Calculated properties

HfTiO₄ (#119) ((001) biaxial strain, ε = -2.4%) was studied in DFT-PBEsol (remark: doubtful), where its wavenumber of the lowest-lying optical phonon at the Brillouin zone centre (negative if imaginary) equals 79.78 cm^-1.
rutile MnO₂ was studied in DFT-HSE06, where its largest local spin magnetic moment μ_spin equals 2.515 Bohr magnetons. Measurements on it find an ordered moment of 2.34 μB (for Mn).